r²SCAN+D3(BJ)-ATM predicts that Rb2TlInO4 (space group P2/m) ((010) plane strained biaxially by -1%) has a calculated minimum vertical band gap of 1.962 eV. HSE06 gives CsBiF4 (space group P4/mmm) a calculated minimum vertical band gap of 6.274 eV. GW (G₀W₀@HSE06) gives TlHfS2Cl (space group P21/m) (-3% strain applied along the [010] axis) a calculated minimum vertical band gap of 2.661 eV. GW (G₀W₀@r²SCAN) predicts that CaPdO3 (space group Cmcm) has a calculated minimum vertical band gap of 2.179 eV. HISS+SOC gives strontium nitride hydride (space group P-3m1) a calculated minimum vertical band gap of 3.104 eV. HSE06 predicts that K2SrSnS4 (space group I-42m) (-4.5% (001) biaxial strain, out-of-plane dimension fixed) has a calculated minimum vertical band gap of 3.542 eV. B3PW91 predicts that ZrSnO4 (space group I-4m2) (+0.8% biaxial strain in the (001) plane) has a calculated minimum vertical band gap of 5.444 eV. HSE06 predicts that CsK4CuO2Se (space group P4/mmm) (-1.5% strain applied along the [001] axis) has a calculated minimum vertical band gap of 2.627 eV. PBEsol predicts that ilmenite-type lithium tantalate has a calculated minimum vertical band gap of 4.505 eV. In the lab, LiTaO3 (R3c) shows a smallest direct gap of 4.9 eV (298 K). TASK predicts that Li2Ta2SeS3 (space group P3m1) (+0.75% strain applied along the [1-100] axis) has a calculated minimum vertical band gap of 1.491 eV. LDA gives orthorhombic lanthanum scandate a calculated minimum vertical band gap of 3.828 eV. When it is measured, the band gap is 6.0 eV (onset of optical conductivity). HSE06+D3 predicts that Li2TiI6 (space group R-3) has a calculated minimum vertical band gap of 1.836 eV. HISS+SOC gives kesterite-type Cu2ZnGeTe4 a calculated minimum vertical band gap of 0.981 eV. LDA+SOC gives Ga2B4As3Sb3 (space group P3m1) ((0001) plane strained biaxially by -1%) a calculated minimum vertical band gap of 0.150 eV. rSCAN gives wurtzite aluminum antimonide ((0001) plane strained biaxially by +0.75%) a calculated minimum vertical band gap of 1.267 eV. When unstrained AlSb (zincblende, F-43m) is measured, the smallest direct gap is 2.39 eV (at zone centre, extrapolated to 0 K). GW (G₀W₀@HSE06) predicts that CsMg4Sb3 (space group P4/mmm) (at 2 GPa) has a calculated minimum vertical band gap of 1.605 eV. evGW0@PBEsol gives BeCd3S4 (space group I-42m) a calculated minimum vertical band gap of 2.753 eV. PBE0 predicts that smithsonite (zinc carbonate) (space group R-3c) ((11-20) plane strained biaxially by -3%) has a calculated minimum vertical band gap of 7.609 eV. r²SCAN predicts that Al3N2P (space group I-4m2) has a calculated minimum vertical band gap of 1.004 eV. r²SCANh gives Ba2Nb2O7 (space group C2/m) a calculated minimum vertical band gap of 5.598 eV. HSE06 gives Li5NCl2 (space group Immm) a calculated minimum vertical band gap of 3.753 eV. HSE06 gives CsRbLa2O4 (space group P-6m2) (+3% (0001) biaxial strain, out-of-plane dimension fixed) a calculated minimum vertical band gap of 4.489 eV. SCAN0 gives KTlO2 (space group P-3m1) (on the lattice of KInO2) a calculated minimum vertical band gap of 3.410 eV. HSE12 gives 2H-tungsten diselenide ([11-20]–[0001] shear strain: +5.4%) a calculated minimum vertical band gap of 2.087 eV. Experiment gives unstrained WSe2 (2H, P63/mmc) a smallest direct gap of 1.78 eV (single crystal, 117 K, A exciton series limit, n = 2 to 5, thickness above 200 nm, exciton absorption series).